orthorhombic cesium lead bromide was studied in r2SCAN+D4, where its bulk modulus equals 19 GPa. As measured, it has a bulk modulus of 15.5 GPa.
chalcopyrite ZnSiP2 (I-42d) was studied in B3LYP, where its formation energy from the elements equals -0.41 eV/atom. When it is measured, the formation enthalpy is -123.9 kJ/mol.
KV2O4(IO3)3 (Ima2) was studied in LDA, where its formation energy from the elements equals -1.49 eV/atom.
monoclinic IO₇Sb₅ (P2₁/c, No. 14) was studied in rev-vdW-DF2, where its cell parameter a equals 6.822 Å, its unit-cell edge length b equals 12.669 Å, its length of lattice vector c equals 13.522 Å and its lattice parameter β equals 121.31 °.
ErPO4 (I41/amd) was studied in RPBE (remark: without LO-TO splitting), where its highest Γ-point phonon frequency equals 996 cm^-1. Experimentally, it has a highest zone-centre phonon of 1060 cm⁻¹ (single crystal, 295 K, polarised Raman scattering).
Within MS2, rock-salt CaS (Fm-3m) is found to have a frequency of the q = 0 transverse optical mode of 230 cm^-1. In the lab, CaS (Fm-3m) shows a zone-centre TO phonon of 229 cm⁻¹.
tetragonal diiron arsenide (Fe₂As) (P4/nmm, No. 129) was studied in LDA, where its longitudinal wave velocity vl equals 5.53 km s⁻¹, its transverse sound speed cT equals 2.50 km s⁻¹ and its Debye temperature (ΘD) equals 363 K. When Fe2As (P4/nmm) is measured, the Debye temperature is 296 K (polycrystal, calorimetric, low-temperature specific heat).
hexagonal tungsten tetraboride (WB₄) (P6₃/mmc, No. 194) was studied in r2SCAN+rVV10, corrected for spin-orbit coupling, where its formation energy from the elements equals -0.24 eV/atom.
Within revTPSS, monoclinic potassium triborate (KB₃O₅) (P2₁/c, No. 14) is found to have a cell parameter a of 9.452 Å, a unit-cell edge length b of 6.698 Å, a length of lattice vector c of 21.286 Å and a lattice parameter β of 93.98 °.
Within r2SCAN+D4, rock-salt vanadium monoxide is found to have a formation energy from the elements of -2.27 eV/atom. Experiment gives it a formation enthalpy of -431.8 kJ/mol (face-centred cubic, 298 K).
Within r2SCAN+D4, cubic Ni₂SnZr (Fm3̄m, No. 225) is found to have a formation energy from the elements of -0.51 eV/atom.
Within OFR2, rock-salt tantalum carbide (Fm3̄m, No. 225) is found to have a volume per atom of 11.1 Å^3/atom. Experimentally, TaC (Fm-3m) has a volume of 11.04 Å³/atom (diffraction).
D022 niobium trialuminide (I4/mmm, No. 139) was studied in HSEsol, where its formation energy from the elements equals -0.53 eV/atom.
Gd2CuO4 (I4/mmm) was studied in r2SCAN+D3, where its formation energy from the elements equals -2.91 eV/atom.
chalcopyrite copper gallium diselenide was studied in r2SCANh, where its volume per atom equals 21.8 Å^3/atom. Experiment gives it a volume of 21.76 Å³/atom (293 K, diffraction).
Within r2SCAN-L, orthorhombic zinc silicon nitride is found to have a formation energy from the elements of -0.86 eV/atom.
Within revPBE+D3, zinc-blende HgSe (F-43m) is found to have a bulk modulus of 49 GPa. In the lab, HgSe (F-43m) shows a bulk modulus of 51.66 GPa (ultrasonic elastic constants).
cubic niobium nitride was studied in BLYP, where its volume per atom equals 11.2 Å^3/atom. In experiments on it, the volume is 10.52 Å³/atom (diffraction).
Within vdW-DF2, Ba3ThSe7 (Imm2) is found to have a formation energy from the elements of -1.74 eV/atom.
Within vdW-DF2, GdAgGe (P-62m) is found to have a volume per atom of 23.7 Å^3/atom. Measurements on GdAgGe (P-62m) find a volume of 20.92 Å³/atom (diffraction).
monoclinic lanthanum vanadate was studied in r2SCAN0, where its computed direct band gap equals 6.50 eV.
Within OFR2, cubic lutetium dihydride is found to have a formation energy from the elements of -0.74 eV/atom. In experiments on it, the formation enthalpy is -49.5 kcal/mol (from dissociation pressures).
zinc-blende InP (F-43m) was studied in HSE06, where its highest Γ-point phonon frequency including LO-TO splitting equals 345 cm^-1 and its LO(Γ) frequency equals 345 cm^-1. When InP (F-43m) is measured, the zone-centre LO phonon is 345 cm⁻¹ (zincblende).
trigonal CaP₂Zn₂ (P3̄m1, No. 164) was studied in r2SCAN, where its computed bandgap equals 1.13 eV.